First-principles data

- orthorhombic TiIrSi in Pnma, no. 62: r²SCAN volume per atom 15 Å3/atom
- orthorhombic Ba₄MgZn₃Ge₄ in Imm2, no. 44: GGA-PBEsol volume per atom 27 Å3/atom
- rhombohedral CoRh₃Bi₄S₄ in R3, no. 146: LC-ωPBE computed direct gap Eg,dir 5.366 eV
- A15 Mo₃Ga: r²SCAN volume per atom 15 Å3/atom; vs experimental value: volume 15.05 Å³/atom (45 K, diffraction)
- C50H48N6S2 in P-1: rVV10 (remark: doubtful) mh* (harmonic average over directions) 2.287 m_0
- tetragonal CaAg₆Pb₂ in P4/mmm, no. 123: GGA-PBEsol (remark: without LO-TO splitting) top zone-centre optical mode 161 cm-1
- tetragonal Fe₆AlGe in P4/mmm, no. 123: HSE electronic DOS in a window of about ±0.2 eV centered on the Fermi energy 0.379 states/eV per atom, spin polarization P close to the Fermi level -32.42 %, highest spin magnetic moment among all atomic sites 3.024 μ_B
- Y5Cu4Ga in P4/mmm, +2.4% uniaxial strain along [001], other dimensions held: GGA-PBEsol (remark: doubtful) strain energy Es 4.588 meV atom⁻¹
- tetragonal MgLi₂SiS₄ in I4̄2m, no. 121: GGA-PBEsol (remark: doubtful) electron effective mass 0.53 m_0
- orthorhombic Y₂NiPdSi in Imm2, no. 44: r²SCAN volume per atom 19 Å3/atom
- rhombohedral LaZrAs₂ in R3̄m, no. 166: SevenNet-l3i5 (machine-learned potential) formation energy per atom -1.4 eV per atom
- cubic Sc₄C₃ in I4̄3d, no. 220, +0.5% biaxial strain in the (001) plane: HSE volume per atom 13 Å3/atom
- W2N3Cl3 in Pm: HSE (remark: doubtful) electron effective mass 1.31 m_0
- tetragonal FePt₂Ga in P4/mmm, no. 123: LDA Poisson's ratio (Voigt–Reuss–Hill average) 0.348, longitudinal sound speed in the polycrystalline material 4.677 km s⁻¹, transverse elastic wave velocity in the polycrystal 2.259 km s⁻¹, elastic-constant Debye temperature TD 316.5 K
- monoclinic Ca₂RuAg₃O₆ in C2/m, no. 12: MACE-MPA-0 (machine-learned potential) lowest zone-center optical phonon frequency (negative if imaginary) 42.84 cm-1
- Sn6H18F2N2Pd in C2/m, at 1.5 GPa: MN15 computed direct gap Eg,dir 5.240 eV
- Cu2Te in P4/nmm: rVV10 electronic DOS in a window of about ±0.2 eV centered on the Fermi energy 0.296 states/eV per atom, structural energy difference relative to the C2/m form 92.79 meV atom⁻¹
- rhombohedral PtCo₃Ga₄ in R3, no. 146, spins ferromagnetic: r²SCAN electronic DOS in a window of about ±0.4 eV centered on the Fermi energy 0.577 states/eV per atom, spin polarization P close to the Fermi level -46.10 %, highest spin magnetic moment among all atomic sites 1.132 μ_B
- Pd2Ge in P4/nmm: PET-MAD-S 1.6 (machine-learned potential) modulus of rigidity (Hill average) 31.74 GPa, VRH Young's modulus 89.10 GPa, structural energy difference relative to the P6̄2m form 46.21 meV atom⁻¹, Poisson's ratio (Voigt–Reuss–Hill average) 0.404, longitudinal sound speed in the polycrystalline material 4.382 km s⁻¹, transverse elastic wave velocity in the polycrystal 1.762 km s⁻¹
- trigonal Ir₃Si₂ in P3̄m1, no. 164, -1% biaxial strain in the (0001) plane: LDA computed band gap 0.0 eV
- PtTe2 in P-3m1: r²SCAN electronic DOS in a window of about ±0.2 eV centered on the Fermi energy 0.384 states/eV per atom, ⟨vF⟩ 5.038 10⁵ m/s
- trigonal Rb₃BiAs₆Se₁₂ in P3̄, no. 147, on the lattice of K3BiAs6Se12: HSE average nearest-neighbor distance 2.560 Å, average distance from the Rb site to its first coordination shell 3.752 Å
- hexagonal CoNi₃ in P6̄m2, no. 187: GGA-PBEsol (remark: doubtful: the average over energy may be far from the value at the Fermi level itself, and can even change the other way) electronic DOS in a window of about ±0.2 eV centered on the Fermi energy 1.400 states/eV per atom
- tetragonal Mg₂TiCd in P4/mmm, no. 123: WC volume per atom 19 Å3/atom